With DFT-HSE06, we obtain for RbLi₃Al₄H₄ [Pm, no. 6] a calculated bandgap energy of 0.53 eV.

With DFT-HSE06, we obtain for HfTi₂Si₃ [C2/c, no. 15] (remark: doubtful: it includes the strain energy of another functional's geometry) an E − E(C2 ordering) of 1.353 meV atom⁻¹.

Calculations on MoP [P-6m2] (+1% biaxial strain in the (11-20) plane) with DFT-r2SCAN yield a calculated bandgap energy of 0.00 eV. When unstrained MoP (P-6m2) is measured, the band gap is 0 eV (a metal, no gap).

With DFT-r2SCAN, we obtain for HfSeTe [I2₁2₁2₁, no. 24] an average volume per atom of 37.6 Å³ per atom.

With DFT-PBEsol, we obtain for WN (tungsten mononitride) [P6₃mc, no. 186] (biaxially strained by -0.8% in the (0001) plane) an average volume per atom of 9.9 Å³ per atom. In experiments on unstrained WN (P-6m2), the volume is 10.23 Å³/atom (diffraction).

Calculations on kesterite copper zinc tin selenide (uniaxial [100] strain of -3%) with PET-OMat-S (machine-learned potential) yield a strain energy per atom of 2.575 meV atom⁻¹ and a uniaxial normal stress (compression negative) of -1.110 GPa.

With MACE-MPA-0 (machine-learned potential), we obtain for Ba₂NiLi₃Si₂ [P3m1, no. 156] an incompressibility of 39 GPa.

Calculations on Ta₃Pt [Cmmm, no. 65] (external pressure of 8 GPa) with MGGAC yield a mean density of states in a window of roughly ±0.2 eV centred on EF of 0.890 states/eV per atom and a ⟨vF⟩ of 4.165 10⁵ m/s.

Calculations on Cs₂TlCl₃ [Immm, no. 71] with CAM-B3LYP yield a calculated bandgap energy of 7.88 eV.

Calculations on TiPtS₃Se [Pm, no. 6] with DFT-PBEsol (remark: doubtful: it includes the strain energy of another functional's geometry) yield a heat of formation of -0.83 eV per atom.

With DFT-r2SCAN, we obtain for PbScAuSe₃ [P2₁/m, no. 11] (at the lattice parameters of BaScAuSe₃) an average nearest-neighbor distance ⟨dNN⟩ of 2.723 Å and an average nearest-neighbor distance at the 6-coordinate Pb site of 3.143 Å.

Calculations on CdTiO3 [Pna21] (-0.75% biaxial strain in the (010) plane) with DFT-PBEsol yield a strain energy per atom of 1.150 meV atom⁻¹ and an avg. in-plane stress (+ = tension) of -2.084 GPa.

With OFR2, we obtain for AlB₂N₂Sb [P3m1, no. 156] (at the lattice parameters of AlB₂N₂As) a mean density of states in a window of roughly ±0.2 eV centred on EF of 0.147 states/eV per atom.

With r2SCAN+rVV10, we obtain for La3In2Ga [P-3m1] (+0.8% biaxial strain in the (11-20) plane) a mean density of states in a window of roughly ±0.2 eV centred on EF of 0.456 states/eV per atom, a strain energy per atom of 1.329 meV atom⁻¹ and an avg. in-plane stress (+ = tension) of 0.891 GPa.

With DFT-HSE06, we obtain for Ba₂IrCuO₆ [I4/m, no. 87] (+3% (100) biaxial strain, out-of-plane dimension fixed) (remark: doubtful) a largest local spin magnetic moment μ_spin of 0.752 Bohr magnetons.

Calculations on Pb2HgSnS4 [Pmm2] with DFT-r2SCAN (remark: doubtful) yield a n(589 nm) of 4.266.